Simulation summary

V2CrB6 (P6/mmm, no. 191), substitutional Zr impurity at the vanadium site (Zr_V), 1/12 substitution
functional: r²SCAN
remark: doubtful
net μ_spin per cell: 9.464 μB

Co-åkermanite (Ca2CoSi2O7), substitutional In impurity at the Co site (In_Co), 1/4 substitution
functional: LDA+U
net μ_spin per cell: 9.928 μB
largest atomic spin magnetic moment: 2.654 μB

ordered TaPtAl0.5In0.5 (P-4m2, no. 115)
functional: r²SCAN+SOC
remark: doubtful
hole effective mass (harmonic mean over directions): 0.340 m0

Pt2Au2Mg3Ag (R-3m, no. 166)
functional: MACE-MPA-0 (machine-learned potential)
arithmetic mean of the Voigt and Reuss shear moduli: 24.91 GPa
modulus of elasticity (Hill average): 68.94 GPa
single-crystal elastic constant C11: 128.4 GPa
single-crystal elastic constant C12: 76.80 GPa
single-crystal elastic constant C13: 77.93 GPa
single-crystal elastic constant C33: 175.7 GPa

(11-20)-oriented SrAu3 surface (R-3m, no. 166), 4.7 Å thick film
functional: GGA-PBEsol
work function Φ: 4.75 eV

GeP (R-3m, no. 166), two-dimensional structure, 1 ML
functional: HISS
E_vac − E_VBM: 6.53 eV

wurtzite GaN
functional: HISS
computed widest band gap in the vicinity of the Fermi level: 4.047 eV
computed highest occupied to lowest unoccupied eigenvalue gap: 4.047 eV
experiment: band gap 3.34 eV

α-PbO2 (Pbcn, no. 60)
functional: HSE
computed lowest direct bandgap: 0.206 eV

TaPt2 (I4/mmm, no. 139)
functional: r²SCAN+SOC
formation energy from the elements: -0.79 eV atom⁻¹

(110)-oriented TiMnFeAl surface (F-43m, no. 216), 4.1 Å thick film
functional: GGA-PBEsol
remark: doubtful
work function Φ: 4.36 eV

Nb2Au (Fmmm, no. 69)
functional: PET-OMat-S (machine-learned potential)
arithmetic mean of the Voigt and Reuss shear moduli: 46.06 GPa
modulus of elasticity (Hill average): 126.3 GPa
ν_VRH: 0.371
polycrystalline longitudinal elastic wave velocity vl: 4.359 km/s
isotropic aggregate VS: 1.975 km/s
Debye characteristic temperature from elastic data: 253.2 K

(110)-oriented Ti2NbSn surface (Cmcm, no. 63), 10.4 Å thick film
functional: r²SCAN
average distance from each atom to its closest neighbor: 2.743 Å
film thickness t from the outermost nuclear positions: 8.969 Å
separation of the closest pair of atoms: 2.666 Å

Mg2TaAlB8 (P6/mmm, no. 191), neutral Al-site vacancy (V_Al), 48 atoms per supercell, pure elements as reference
functional: MACE-MPA-0 (machine-learned potential)
E_f: 1.51 eV

IrNi7GeSi7 (Pm, no. 6)
functional: MACE-MPA-0 (machine-learned potential)
formation energy from the elements: -0.50 eV atom⁻¹

NiCu3 (R-3m, no. 166)
functional: r²SCAN
cell volume per atom: 11.1 A^3/atom

Ti5Se4 (I4/m, no. 87)
functional: GGA-PBEsol
electronic density of states near the Fermi level (within about 0.4 eV): 0.742 states/eV per atom